DFT results

At the PET-OMat-S (machine-learned potential) level, tetragonal Li$_8$Cu in I4/mmm, no. 139 (under biaxial strain of -2% in the (100) plane) shows an atomic volume of 17.1 Å³ per atom.
At the MACE-MPA-0 (machine-learned potential) level, orthorhombic CuCo$_5$ in Cmmm, no. 65 (under biaxial strain of +0.75% in the (100) plane) shows an atomic volume of 11.2 Å³ per atom.
At the MS-B86bl level, Ta2Co6B in Fm-3m (no spin) shows an atomic volume of 11.0 Å³ per atom.
At the PBEsol+D3 level, orthorhombic sulfurous anhydride in Aea2, no. 41 (at 1 GPa) shows an atomic volume of 13.9 Å³ per atom. Experiment gives SO2 (Aea2) at ambient pressure a volume of 18.45 Å³/atom (143 K, diffraction).
At the DFT-HSE06 level, tetragonal BaSr$_2$AlO$_4$F in I4/mcm, no. 140 shows an atomic volume of 14.8 Å³ per atom.
At the rVV10 level, triclinic C$_{16}$H$_4$F$_6$P$_2$Se$_2$ in P$\bar{1}$, no. 2 (at 3 GPa) shows an atomic volume of 11.2 Å³ per atom.
At the DFT-PBEsol level, rhombohedral Fe$_4$CoGa$_2$ in R$\bar{3}$m, no. 166 shows an atomic volume of 11.4 Å³ per atom.
At the HISS level, Na2TiN2 in P-3m1 shows an atomic volume of 15.1 Å³ per atom.
At the HISS level, Co3Zn2B2 in Cmmm (no spin) shows an atomic volume of 9.4 Å³ per atom.
At the AM05 level, trigonal Sn$_3$SeTe$_2$ in P$\bar{3}$m1, no. 164 shows an atomic volume of 30.2 Å³ per atom.
At the rev-vdW-DF2 level, triclinic TeSe in P1, no. 1 (uniaxial strain ∥ [100]: -0.5%) (remark: doubtful: it relaxed to a cell whose proportions differ from the given one's by over 8%) shows an atomic volume of 28.9 Å³ per atom.
According to DFT-r2SCAN, trigonal Y$_3$LuSc$_2$O$_9$ in P3m1, no. 156 has an atomic volume of 12.6 Å³ per atom.
According to DFT-r2SCAN, orthorhombic PtCuPO$_2$ in Cmc2$_1$, no. 36 has an atomic volume of 13.3 Å³ per atom.
At the MACE-MPA-0 (machine-learned potential) level, trigonal VSi$_2$C$_3$ in P3m1, no. 156 (at 6 GPa) shows an atomic volume of 10.5 Å³ per atom.
At the DFT-PBEsol level, tetragonal LuZrN$_2$ in P4/mmm, no. 123 shows an atomic volume of 12.3 Å³ per atom.
According to GFN1-xTB (tight binding), Ga4SbAs3 in Pm has an atomic volume of 25.3 Å³ per atom.
At the SevenNet-0 (machine-learned potential) level, trigonal TiNb$_3$Pd$_{12}$ in P$\bar{3}$m1, no. 164 shows an atomic volume of 15.6 Å³ per atom.
At the DFT (LDA) level, K2TaBr6 in Fm-3m shows an atomic volume of 28.0 Å³ per atom.
At the PET-OMAD-S (machine-learned potential) level, cubic indium(II) telluride in Fm$\bar{3}$m, no. 225 (uniaxial strain ∥ [111]: +1.2%) shows an atomic volume of 29.1 Å³ per atom. In experiments on unstrained InTe (Fm-3m), the volume is 29.22 Å³/atom (diffraction).
According to DFT-r2SCAN, orthorhombic V$_2$CrSi$_6$ in C222, no. 21 has an atomic volume of 12.2 Å³ per atom.
According to PET-OMat-S (machine-learned potential), MgLaCu2Sb2 in P-3m1 has an atomic volume of 21.6 Å³ per atom.
At the AM05 level, tetragonal Cs$_2$CdTiO$_4$ in I$\bar{4}$, no. 82 shows an atomic volume of 20.2 Å³ per atom.
According to DFT-HSE06, orthorhombic Cs$_2$PbTe$_2$ in Ibam, no. 72 has an atomic volume of 52.0 Å³ per atom.
According to DFT-PBEsol, trigonal ZrCo$_2$NiSi$_5$ in P3m1, no. 156 has an atomic volume of 13.9 Å³ per atom.